{"compound": "ordered AgTa₀.₅Nb₀.₅O₃", "space_group": "R3", "method": "DFT (PBE)", "cell volume per atom [Å^3/atom]": 12.5}
{"compound": "beta-cobalt", "experiment": "volume = 11.13 Å³/atom (291 K, diffraction)", "method": "DFT (PBE)", "cell volume per atom [Å^3/atom]": 10.9}
{"compound": "ordered Ga₀.₁₂₅Al₀.₈₇₅As", "space_group": "P4̄m2", "system": "+2% biaxial strain in the (001) plane", "method": "DFT (PBE)", "cell volume per atom [Å^3/atom]": 24.1}
{"compound": "HfCoNi2Si4", "space_group": "Pm", "system": "+1.6% uniaxial strain along [100]", "method": "DFT (PBE)", "cell volume per atom [Å^3/atom]": 13.8}
{"compound": "Sr2PbSnO6", "space_group": "I4/m", "method": "DFT (PBE)", "cell volume per atom [Å^3/atom]": 14.6}
{"compound": "ε-InSe", "space_group": "P-6m2", "method": "PBE+D3(BJ)", "cell volume per atom [Å^3/atom]": 29.3}
{"compound": "Ru₆MoSi₆", "space_group": "P6/mmm", "method": "MACE-MPA-0 (machine-learned potential)", "cell volume per atom [Å^3/atom]": 14.0}
{"compound": "wurtzite CuCl", "space_group": "P63mc", "experiment": "volume = 21.25 Å³/atom (diffraction)", "method": "r²SCAN+D3(BJ)", "cell volume per atom [Å^3/atom]": 18.8}